[DFT (PBEsol)] Nb, pressurized to 4 GPa: a-axis lattice constant = 3.245 Å, theoretical density = 9.034 g cm⁻³, nearest-neighbor distance averaged over all atoms = 2.810 Å, minimum first-shell coordination distance d_min of Nb = 2.810 Å, distance from Nb to its farthest first-shell neighbor = 2.810 Å, ΔV/V = -2.032 % [expt.: Nb (bcc, Im-3m) at ambient pressure: density = 8.6 g/cm³ (293 K); Nb (body-centred cubic, Im-3m) at ambient pressure: a = 3.3 Å (300 K, X-ray diffraction)]
[DFT (PBE)] Zr2PtNiSi4 (No. 6), under biaxial strain of +1% in the (001) plane: a-axis lattice constant = 5.360 Å, b-axis lattice constant = 4.015 Å, length of lattice vector c = 5.730 Å, theoretical density = 7.388 g cm⁻³, nearest-neighbor distance averaged over all atoms = 2.533 Å, minimum first-shell coordination distance d_min of Ni = 2.410 Å
[DFT (PBEsol)] Mo2N (I41/amd), +2.4% biaxial strain in the (001) plane: a-axis lattice constant = 4.317 Å, length of lattice vector c = 7.762 Å, theoretical density = 9.454 g cm⁻³, nearest-neighbor distance averaged over all atoms = 2.053 Å, minimum first-shell coordination distance d_min of Mo = 2.053 Å, distance from Mo to its farthest first-shell neighbor = 2.161 Å [expt.: unstrained Mo2N (tetragonal, I41/amd): a = 4.21, c = 8.06 Å; unstrained Mo2N (β, tetragonal, I41/amd): density = 9.3 g/cm³]
[DFT (PBE)] Ti2CoNiGe2 (No. 31): a-axis lattice constant = 3.765 Å, b-axis lattice constant = 6.255 Å, length of lattice vector c = 7.110 Å, theoretical density = 7.112 g cm⁻³, nearest-neighbor distance averaged over all atoms = 2.449 Å, minimum first-shell coordination distance d_min of Co = 2.361 Å